{"formula": "BiTa2", "sg": "No. 164", "xc": "r²SCAN+rVV10", "V/N [Å^3/atom]": 24.9}
{"formula": "YScH4", "sg": "P4/mmm", "xc": "DFT-PBE", "V/N [Å^3/atom]": 10.4}
{"formula": "EuAu2", "sg": "Imma", "xc": "DFT-PBE", "V/N [Å^3/atom]": 24.1}
{"formula": "monocalcium ferrite (CaFe2O4)", "sg": "No. 15", "xc": "r²SCAN+U", "V/N [Å^3/atom]": 12.2}
{"formula": "Fe2V3O8", "sg": "Cmc21", "xc": "r²SCAN+U+rVV10", "V/N [Å^3/atom]": 10.6}
{"formula": "PaSe2Cl", "sg": "No. 6", "xc": "optB86b-vdW", "V/N [Å^3/atom]": 25.2}
{"formula": "PtKAs", "sg": "No. 193", "xc": "DFT-r2SCAN", "V/N [Å^3/atom]": 25.5}
{"formula": "ferric antimonate (FeSbO4)", "sg": "No. 13", "xc": "r²SCAN+U", "V/N [Å^3/atom]": 12.4}
{"formula": "AgNaS", "sg": "No. 70", "xc": "DFT-PBE", "V/N [Å^3/atom]": 23.9}
{"formula": "BeGaReO6", "sg": "P21212", "xc": "r²SCAN+rVV10", "V/N [Å^3/atom]": 12.8}
{"formula": "LuSeCl", "sg": "No. 59", "xc": "DFT-r2SCAN", "V/N [Å^3/atom]": 28.3}
{"formula": "CsLaO2", "sg": "P-3m1", "xc": "r²SCAN+rVV10", "V/N [Å^3/atom]": 21.8}
{"formula": "RuNi2Li3O6", "sg": "No. 12", "xc": "r²SCAN+U", "V/N [Å^3/atom]": 9.0}
{"formula": "ScB2CO6", "sg": "P1", "xc": "DFT-r2SCAN", "V/N [Å^3/atom]": 10.8}
{"formula": "ScPt2Sn", "sg": "P63/mmc", "lab value": "ScPt2Sn (Fm-3m): volume = 17.28 Å³/atom (diffraction)", "xc": "DFT-r2SCAN", "V/N [Å^3/atom]": 18.6}
{"formula": "Cs2HgSnPo4", "sg": "P4/nbm", "xc": "r²SCAN+rVV10", "V/N [Å^3/atom]": 41.0}
{"formula": "HfZr4Sb4", "sg": "Cmcm", "xc": "r²SCAN+rVV10", "V/N [Å^3/atom]": 21.9}
{"formula": "Sc4AsP2", "sg": "R-3m", "xc": "DFT-r2SCAN", "V/N [Å^3/atom]": 20.8}
{"formula": "Sr2BN2Br", "sg": "No. 166", "xc": "DFT-PBE", "V/N [Å^3/atom]": 22.2}
{"formula": "FeOHCl", "sg": "No. 12", "xc": "r²SCAN+rVV10", "V/N [Å^3/atom]": 13.1}
{"formula": "U3Sb4Te2", "sg": "Immm", "xc": "DFT-PBE", "V/N [Å^3/atom]": 29.5}
{"formula": "barium zinc tungstate (Ba2ZnWO6)", "sg": "No. 166", "lab value": "Ba2ZnWO6 (Fm-3m): volume = 13.37 Å³/atom (diffraction)", "xc": "DFT-PBEsol", "V/N [Å^3/atom]": 13.7}
{"formula": "plumbous iodide (PbI2)", "sg": "No. 140", "lab value": "PbI2 (R-3m): volume = 41.84 Å³/atom (diffraction)", "xc": "DFT-PBE", "V/N [Å^3/atom]": 39.0}
{"formula": "Be2MgP2", "sg": "No. 164", "xc": "DFT-HSE06", "V/N [Å^3/atom]": 14.2}